Computed values

At the r²SCAN level, BP3N6 (space group P21) shows a cell volume per atom of 9.0 Å³ per atom.
At the HSE level, ZnScGaO4 (space group R3m) shows a total magnetic moment per atom of 0.00 μB/atom.
According to r²SCAN+rVV10, Bi2InTe3Cl3 (space group Cm) has a cell volume per atom of 33.5 Å³ per atom.
According to r²SCAN+rVV10, Li5BO4 (space group I41/amd) has a ρ_calc of 2.32 g/cc, an E_compound − E_competing phases of 322 meV atom⁻¹ and a crystal binding energy relative to isolated atoms of 4.57 eV atom⁻¹.
At the HSEsol level, CsTlTi2O5 (space group Cm) shows a theoretical band gap Eg of 4.18 eV.
At the GGA-PBE level, HfRe2 (space group P63/mmc) shows a total magnetic moment per atom of 0.00 μB/atom.
At the r²SCAN+U level, CsVF4 (space group P4/mbm) shows a cell volume per atom of 16.5 Å³ per atom.
At the r²SCAN level, ScV2H7 (space group I41md) shows a cell volume per atom of 6.6 Å³ per atom.
According to r²SCAN+D3, ScTeI (space group Pmmn) has a cell volume per atom of 33.7 Å³ per atom.
At the r²SCAN level, SrLu2GeO6 (space group P21) shows a ΔEf of -3.11 eV atom⁻¹.
According to r²SCAN, Tl2MgHgF6 (space group Fm-3m) has a total magnetic moment per atom of 0.00 μB/atom.
According to GGA-PBE, SrLaRh (space group Pnma) has a total magnetic moment per atom of 0.00 μB/atom.
According to r²SCAN, Ba3Mn2Fe2O8 (space group P-4) has a cell volume per atom of 17.2 Å³ per atom.
At the r²SCAN level, RbBePO4 (space group Pna21) shows a ΔEf of -2.70 eV atom⁻¹.
At the r²SCAN+U level, FeF4 (space group R-3) shows a ΔEf of -2.06 eV atom⁻¹.
According to r²SCAN, KInGeTe4 (space group I-4) has a total magnetic moment per atom of 0.00 μB/atom.
According to r²SCAN, Rb2Ba4S5 (space group P-3m1) (no spin) has a ρ_calc of 3.89 g/cc and a crystal binding energy relative to isolated atoms of 4.26 eV atom⁻¹.
At the HSE level, Cs3Mg2Cl7 (space group I4/mmm) shows a theoretical smallest direct gap of 6.07 eV, a ρ_calc of 3.24 g/cc and an E_compound − E_competing phases of 20 meV atom⁻¹.
According to r²SCAN, Cs5BiCrO3 (space group Cmcm) has a cell volume per atom of 38.0 Å³ per atom.
At the PBE0 level, dolomite CaMg(CO3)2 (space group R-3) shows a theoretical band gap Eg of 8.01 eV.
At the PBE0 level, CsCl-type cesium auride shows a cell volume per atom of 41.8 Å³ per atom. When CsAu (Pm-3m) is measured, the volume is 38.71 Å³/atom (diffraction).
According to GGA-PBE, TaW2 (space group C2/m) has a cell volume per atom of 16.7 Å³ per atom.
According to r²SCAN, barium diuranate (space group I4/mmm) has a ρ_calc of 8.12 g/cc and a crystal binding energy relative to isolated atoms of 6.52 eV atom⁻¹.
At the r²SCAN+rVV10 level, Na2Au (space group I4/mcm) shows a theoretical band gap Eg of 0.00 eV.